First-principles data

[SevenNet-l3i5 (machine-learned potential)] InAl5N6 (R3, No. 146): average volume per atom = 11.4 Å³ per atom
[r²SCAN] ordered Ge0.7Si0.3 (Imm2, No. 44): electron band mass = 0.26 m0
[PBEsol] Zr2TiPtSi4 (Pm, No. 6), (001) plane strained biaxially by -3%: total energy per atom referenced to zero strain = 15.98 meV per atom, avg. in-plane stress (+ = tension) = -5.688 GPa
[PBEsol] LaAgPb5 (P4/mmm), +0.75% biaxial strain in the (001) plane: strain perpendicular to the (001) plane = -1.094 %
[non-SCC DFTB (tight binding)] w-BN (P63mc, No. 186), +2% uniaxial deformation along [11-20]: average volume per atom = 6.5 Å³ per atom [measured: unstrained BN (F-43m): volume = 5.91 Å³/atom (diffraction)]
[PBEsol] Tl3AsSe2S (Cm), +2.25% biaxial strain in the (001) plane: average volume per atom = 27.6 Å³ per atom
[SevenNet-0 (machine-learned potential)] Zr3O (P6322): total energy with respect to the R-3c structure = -8.12 meV per atom
[LDA] SrFe2PbO6 (P4/mmm): average volume per atom = 10.7 Å³ per atom
[PBE] NiAgCu2 (R3m, No. 160): formation energy per atom = 0.13 eV per atom
[PBE] calcite-type VBO3: average DOS within approximately ±0.2 eV of the Fermi level = 0.393 states/eV per atom, spin polarization near the Fermi level = 100 %, largest local magnetic moment (spin contribution) = 1.911 μB
[PBE+D3(BJ)] W4Se7Te (P3m1), -2.4% biaxial strain in the (0001) plane: strain perpendicular to the (0001) plane = 0.969 %
[r²SCAN] YLiOS (P3m1, No. 156): formation energy per atom = -2.56 eV per atom
[TPSS] MoAg (Pmma, No. 51), keeping the MoIr lattice: average DOS within approximately ±0.2 eV of the Fermi level = 0.682 states/eV per atom, Fermi-surface average of v_F = 4.607 10⁵ m/s
[LDA] Ca2BiTaO6 (I4/m, No. 87), external pressure of 8 GPa: average volume per atom = 12.9 Å³ per atom
[PBE] ordered Ba0.8Ca0.2O (I4/mmm, No. 139), +1.6% biaxial strain in (100), no Poisson relaxation: nearest-neighbor distance averaged over all atoms = 2.577 Å, minimum first-shell distance around Ba = 2.564 Å, maximum first-shell Ba–neighbour separation r_max = 3.188 Å
[PBE] YScIn2N4 (Cm, No. 8) (remark: doubtful): m_h* (harmonic average over directions) = 0.583 m0